Computed values

| Crystal | Space group | Case | Functional | Remark | Highest phonon wavenumber at q = 0 (without LO–TO splitting) [1/cm] | experiment |
|---|---|---|---|---|---|---|
| Sn₅Si₃C₄ | Pm | - | PET-OMat-S (machine-learned potential) | without LO-TO splitting | 869 | - |
| B2 ScRu | - | under 4 GPa | MACE-MPA-0 (machine-learned potential) | without LO-TO splitting | 175 | - |
| cubic VC | - | +2% (001) biaxial strain, out-of-plane dimension fixed | DFT-PBEsol | without LO-TO splitting | 570 | - |
| Ga₄P₃As | P-4m2 | in the unit cell of In₄P₃As | GFN1-xTB (tight binding) | without LO-TO splitting | 268 | - |
| LiBaAs | P-6m2 | +1.2% (0001) biaxial strain | DFT-PBE | without LO-TO splitting | 323 | - |
| CuMn₄AlSe₈ | F-43m | - | PET-OMat-S (machine-learned potential) | without LO-TO splitting | 321 | - |
| CdSn₂MgO₄ | Imm2 | - | MACE-MPA-0 (machine-learned potential) | without LO-TO splitting | 509 | - |
| TiTa2NbC4 | C2/m | - | PET-MAD-S 1.6 (machine-learned potential) | without LO-TO splitting | 670 | - |
| BaB3C5 | Amm2 | - | SevenNet-l3i5 (machine-learned potential) | without LO-TO splitting | 1286 | - |
| YScInN₃ | I4mm | -1% (100) biaxial strain | DFT-PBE | without LO-TO splitting | 576 | - |
| Ge3C | P21/m | - | GFN1-xTB (tight binding) | without LO-TO splitting | 566 | - |
| NbSe2 | - | sheet | PET-MAD-S 1.6 (machine-learned potential) | without LO-TO splitting | 302 | - |
| ReO3-type WO₃ | - | - | WC | without LO-TO splitting | 579 | - |
| Cu₂ScAl₃O₈ | R-3m | - | MACE-MPA-0 (machine-learned potential) | without LO-TO splitting | 648 | - |
| Sn3GeSi2N8 | Pm | - | SevenNet-0 (machine-learned potential) | without LO-TO splitting | 896 | - |
| Ti₄S₇Se | R3m | - | DFT-PBE | without LO-TO splitting | 370 | - |
| Ge₂Si | I-4m2 | -2% (110) biaxial strain | PET-MAD-S 1.6 (machine-learned potential) | without LO-TO splitting | 410 | - |
| rock-salt InN | Fm-3m | on the lattice of ScN | TPSS | without LO-TO splitting | 401 | InN (F-43m): highest zone-centre phonon 457 cm⁻¹ (film, Raman scattering) |
| SnGe₃ | P6₃mc | -1% (0001) biaxial strain | DFT-r2SCAN | without LO-TO splitting | 271 | - |
| Ga₂AlAs₃ | Imm2 | +1% (001) biaxial strain | SevenNet-l3i5 (machine-learned potential) | without LO-TO splitting | 321 | - |
| γ''-FeN | - | -0.8% [110] uniaxial strain | PET-OMat-S (machine-learned potential) | without LO-TO splitting | 612 | - |
| AlSb | R-3m | at 2 GPa | DFT (LDA) | without LO-TO splitting | 193 | AlSb (F-43m) at ambient pressure: highest zone-centre phonon 319 cm⁻¹ (infrared reststrahlen reflectivity) |
| SnI₂ | - | 2D sheet, in the unit cell of GeI₂ | CHGNet 0.3.0 (machine-learned potential) | without LO-TO splitting | 95 | - |
| TaNbC₂ | P-6m2 | +1.6% (0001) biaxial strain | DFT-PBE | without LO-TO splitting | 680 | - |
| Sr₂N | R-3m | +0.8% [0001] uniaxial strain | DFT-PBEsol | without LO-TO splitting | 359 | - |
| Mn₃Si | Pm-3m | - | PET-OMat-S (machine-learned potential) | without LO-TO splitting | 359 | - |
| Ag₃AsSe₄ | I-42m | - | vdW-DF-C09 | without LO-TO splitting | 239 | - |
| InGaN2 | P-4m2 | +0.5% biaxial strain in the (001) plane | PET-OMAD-S (machine-learned potential) | without LO-TO splitting | 604 | - |
| SrMgF4 | Cmc21 | - | DFT-PBE | without LO-TO splitting | 479 | - |
| zinc-blende CdTe | F-43m | -4.5% [111] uniaxial strain | PET-MAD-S 1.6 (machine-learned potential) | without LO-TO splitting | 141 | unstrained CdTe (F-43m): highest zone-centre phonon 141 cm⁻¹ (Raman scattering) |
| HfSiO₄ | P-6m2 | -4.5% (0001) biaxial strain, out-of-plane dimension fixed | DFT-PBEsol | without LO-TO splitting | 1339 | unstrained HfSiO4 (I41/amd): highest zone-centre phonon 1018 cm⁻¹ (Raman spectroscopy) |
| InGaAlP₃ | P3m1 | - | GFN1-xTB (tight binding) | without LO-TO splitting | 408 | - |